## Ca2LaRuO6 (R-3, No. 148), Fe_Ru defect, 1 in 4
HSE06 hybrid DFT results
calculated widest gap near the Fermi level: 1.877 eV
calculated gap between filled and empty levels: 1.877 eV
net spin moment of the cell: 12 μB
largest spin moment on one atom: 2.997 μB

## In4Al3As6Sb (Cm, No. 8), Pb_In defect (site 1 of 4), 1 in 12
TASK results
calculated widest gap near the Fermi level: 0.437 eV
calculated gap between filled and empty levels: 0.000 eV

## Sr2H2BrI (P4mm), neutral Br interstitial, 24-atom cell
HSE06 hybrid DFT results
calculated widest gap near the Fermi level: 2.633 eV
calculated gap between filled and empty levels: 1.551 eV
net spin moment of the cell: 1 μB
largest spin moment on one atom: 0.056 μB

## wurtsalt ZnZrN2, P_N defect (6-fold site), 1 in 18
HISS results
calculated widest gap near the Fermi level: 3.279 eV
calculated gap between filled and empty levels: 3.279 eV

## GaPb5STe5 (P1, No. 1), far pair
GGA-PBEsol results
calculated widest gap near the Fermi level: 0.526 eV
calculated gap between filled and empty levels: 0.526 eV

## K2ZrF6 (C2/c), O substituting for F (5-fold site), 1 in 24
GGA-PBEsol results
remark: doubtful
calculated widest gap near the Fermi level: 3.674 eV

## ZrBr2I2 (P-1)
r2SCAN+rVV10 results
calculated widest gap near the Fermi level: 2.279 eV
calculated gap between filled and empty levels: 2.279 eV

## La2Y2Sc2O9 (Cm, No. 8)
HISS results
calculated widest gap near the Fermi level: 6.193 eV
calculated gap between filled and empty levels: 6.193 eV

## In4Al3P5Sb2 (Cm, No. 8), V_In^{×} defect (site 3 of 4), 42-atom cell
r2SCAN+D3(BJ) results
calculated widest gap near the Fermi level: 0.318 eV
calculated gap between filled and empty levels: 0.000 eV

## ScZnCrO4 (Imma, No. 74), Cr_Sc^{×} defect, 28-atom cell
r2SCAN meta-GGA results
calculated widest gap near the Fermi level: 2.320 eV
calculated gap between filled and empty levels: 2.320 eV

## In2GaN3 (R3, No. 146)
RS-DDH results
calculated widest gap near the Fermi level: 1.067 eV
calculated gap between filled and empty levels: 1.067 eV

## Mg2PN3 (Cmc21, No. 36), Cd_P defect, 25% Cd
HSE06 hybrid DFT results
calculated widest gap near the Fermi level: 2.597 eV
calculated gap between filled and empty levels: 0.000 eV
net spin moment of the cell: 3 μB
largest spin moment on one atom: 0.620 μB
expt.: undoped Mg2PN3 (Cmc21): band gap 5.3 eV (powder, N K-edge X-ray emission and absorption spectroscopy)

## Ge5Si7 (P2), neutral Li interstitial, 48-atom cell
GFN1-xTB (tight binding) results
calculated widest gap near the Fermi level: 0.283 eV
calculated gap between filled and empty levels: 0.000 eV

## Sr2SnO4 (P42/ncm, No. 138)
DSH results
calculated widest gap near the Fermi level: 6.131 eV
calculated gap between filled and empty levels: 6.131 eV
expt.: Sr2SnO4 (Cmce): optical gap 4.6 eV (roughly, at an unstated temperature, by optical absorption)

## Hf2TiVO8 (Pmmm, No. 47)
HSE12s results
remark: doubtful
calculated widest gap near the Fermi level: 3.234 eV

## Cd2HgSe3 (R3, No. 146), V_Cd^{×} defect (site 2 of 2), 24-atom cell
HSE06 hybrid DFT results
remark: doubtful
calculated widest gap near the Fermi level: 0.849 eV
net spin moment of the cell: 0.250 μB
largest spin moment on one atom: 0.035 μB